{"compound": "ordered PbSe0.5Te0.5", "space_group": "Pm, #6", "system": "+1.5% biaxial strain in the (010) plane", "method": "r2SCAN", "V/N [Å3/atom]": 33.0}
{"compound": "PdSe2", "space_group": "Pa-3, #205", "method": "PBE", "V/N [Å3/atom]": 20.5, "experiment": "PdSe2 (Pbca): volume 21.20 Å³/atom (diffraction)"}
{"compound": "CuAu-ordered GaP0.5As0.5", "space_group": "P-4m2, #115", "method": "PBEsol", "C44 [GPa]": 58.12, "Poisson's ratio from the Hill-averaged bulk and shear moduli": 0.256, "HV (empirical estimate) [GPa]": 6.932, "aggregate compressional wave velocity VP [km s⁻¹]": 5.469, "polycrystalline shear wave velocity [km s⁻¹]": 3.133, "θD^el [K]": 371.1}
{"compound": "CoCu2Pd3In6", "space_group": "P2/m", "system": "on the lattice of CoCu2Au3In6", "method": "PBE", "density of states within about 0.4 eV of the Fermi energy [states/eV per atom]": 0.502, "spin polarization ratio near the Fermi energy [%]": -12.63, "maximum spin magnetic moment on a single atom [Bohr magnetons]": 0.720}
{"compound": "AlP", "space_group": "P-6m2, #187", "method": "PBE", "E_f [eV per atom]": -0.15, "experiment": "AlP (zinc blende, F-43m): formation enthalpy -167 kJ/mol (298 K)"}
{"compound": "RuAl", "space_group": "P-6m2, #187", "method": "PBE", "remark": "without LO-TO splitting", "highest-frequency Γ mode without LO–TO splitting [cm^-1]": 379}
{"compound": "Ge2BiSbTe5", "space_group": "P1, #1", "system": "P1 order with 44% unlike pairs", "method": "PBEsol", "volumetric mass density [g/cc]": 6.682, "mean nearest-neighbour (NN) spacing [angstrom]": 2.852, "lattice constant a [angstrom]": 7.364, "cell length b [angstrom]": 7.403, "c lattice constant [angstrom]": 11.32}
{"compound": "LiHgP", "space_group": "F-43m, #216", "system": "+3% biaxial strain in the (111) plane", "method": "PBE", "V/N [Å3/atom]": 20.3}
{"compound": "ordered GaTe0.25Se0.625S0.125", "system": "2D sheet", "method": "HSE06@PBE", "calculated E_gap [eV]": 2.49}
{"compound": "ordered Ga0.25Al0.75P0.5As0.5", "space_group": "Pm, #6", "system": "+2.4% uniaxial strain along [001], other dimensions held", "method": "GW (G0W0 from PBE)", "calculated E_gap [eV]": 1.86}
{"compound": "IrNi3Si4", "space_group": "R3, #146", "method": "PET-OMat-S (machine-learned potential)", "remark": "without LO-TO splitting", "highest-frequency Γ mode without LO–TO splitting [cm^-1]": 380}
{"compound": "GeHfO4", "space_group": "Cmmm, #65", "method": "SevenNet-0 (machine-learned potential)", "V/N [Å3/atom]": 11.2, "experiment": "GeHfO4 (I41/a): volume 10.34 Å³/atom (diffraction)"}
{"compound": "MnFeNi2", "space_group": "Pmmm, #47", "system": "-1.2% uniaxial strain along [001]", "method": "PBE", "longest center-to-vertex distance in the Ni coordination polyhedron [angstrom]": 2.648, "strain averaged over the two transverse directions [%]": 0.340}
{"compound": "GeO2", "space_group": "C2221, #20", "system": "-2% biaxial strain in the (001) plane", "method": "PET-MAD-S 1.6 (machine-learned potential)", "V/N [Å3/atom]": 15.6, "experiment": "unstrained GeO2 (P42/mnm): volume 9.23 Å³/atom (diffraction)"}
{"compound": "LiNiOS", "space_group": "R3m, #160", "system": "at 4 GPa", "method": "PBE", "density of states within about 0.2 eV of the Fermi energy [states/eV per atom]": 0.596, "Fermi velocity averaged over the Fermi surface [10⁵ m/s]": 2.699}
{"compound": "ZrTaC2", "space_group": "R-3m, #166", "method": "PBEsol", "lattice constant a [angstrom]": 3.208, "c lattice constant [angstrom]": 15.80, "volumetric mass density [g/cc]": 10.48, "mean nearest-neighbour (NN) spacing [angstrom]": 2.252, "distance from tantalum to the closest atom in its first coordination shell [angstrom]": 2.232, "longest center-to-vertex distance in the Ta coordination polyhedron [angstrom]": 2.232}
{"compound": "Mo4S3Se5", "space_group": "Pm", "system": "-1% uniaxial strain along [100]", "method": "GFN1-xTB (tight binding)", "remark": "doubtful: it relaxed to a cell whose proportions differ from the given one's by over 8%", "V/N [Å3/atom]": 19.2}
{"compound": "VFeCoZn", "space_group": "P-43m, #215", "method": "PBE", "magnetization M [μB/atom]": 0.00}
{"compound": "ordered Mg0.5Zn0.5O", "space_group": "Pmc21, #26", "method": "r²SCAN+D3(BJ)", "lowest zone-centre optic mode frequency (negative when imaginary) [cm^-1]": 98.41}
{"compound": "SnPbGe2", "space_group": "Pmm2, #25", "method": "MACE-MPA-0 (machine-learned potential)", "E_f [eV per atom]": 0.24}
{"compound": "CsGeI2Br", "space_group": "Pmmm", "system": "+1% biaxial strain in the (001) plane", "method": "PBE", "orientationally averaged effective hole mass (harmonic average) [m_e]": 0.401, "energy difference ΔE with respect to the unstrained lattice [meV per atom]": 0.938, "mean biaxial stress (tension positive) [GPa]": 0.357}
{"compound": "ordered Ca0.5Sr0.5ZrO3", "space_group": "P4/mmm, #123", "system": "at 3 GPa", "method": "PBE", "calculated smallest valence-to-conduction band gap at the same k-point [eV]": 3.646}
{"compound": "tetragonal BaTiO3", "space_group": "P4mm", "system": "-1% biaxial strain in the (001) plane", "method": "HSE06", "calculated E_gap [eV]": 3.38, "experiment": "BaTiO3 (P4mm): band gap 3.3 eV (n-type)"}
{"compound": "ZrTi2MoSi8", "space_group": "C222, #21", "method": "SevenNet-0 (machine-learned potential)", "V/N [Å3/atom]": 14.6}
{"compound": "Lu3InN4", "space_group": "I4/mmm, #139", "method": "PBE", "calculated E_gap [eV]": 0.68}
{"compound": "MoN", "space_group": "F-43m", "method": "r2SCAN", "remark": "doubtful: it includes the strain energy of another functional's geometry", "ΔE (vs. P63/mmc phase) [meV per atom]": 377.1}
{"compound": "ordered Ba0.5Sr0.5RuO3", "space_group": "Imm2, #44", "method": "r2SCAN", "remark": "doubtful: it includes the strain energy of another functional's geometry", "E_f [eV per atom]": -2.03}
{"compound": "InS", "space_group": "C2/m, #12", "system": "+3% biaxial strain in the (010) plane, other dimensions held", "method": "PBE+D3(BJ)", "remark": "without LO-TO splitting", "highest-frequency Γ mode without LO–TO splitting [cm^-1]": 270, "experiment": "unstrained InS (Pnnm): highest zone-centre phonon 317.6 cm⁻¹ (single crystal, 300 K, Raman scattering)"}
{"compound": "PbBiFeTiO6", "space_group": "Imm2, #44", "system": "-1.5% biaxial strain in the (100) plane", "method": "r2SCAN", "calculated E_gap [eV]": 1.43}
{"compound": "CaMnO2", "space_group": "C2/m, #12", "system": "-0.8% biaxial strain in the (001) plane", "method": "PBE", "V/N [Å3/atom]": 12.3}
{"compound": "LiLaRu2O6", "space_group": "P4/mmm, #123", "method": "PBE", "V/N [Å3/atom]": 12.1}
{"compound": "MnFeCo3Ni3", "space_group": "P4mm", "system": "+4.5% uniaxial strain along [001], other dimensions held", "method": "CHGNet 0.3.0 (machine-learned potential)", "energy difference ΔE with respect to the unstrained lattice [meV per atom]": 6.949, "σ (uniaxial, tension positive) [GPa]": 4.496}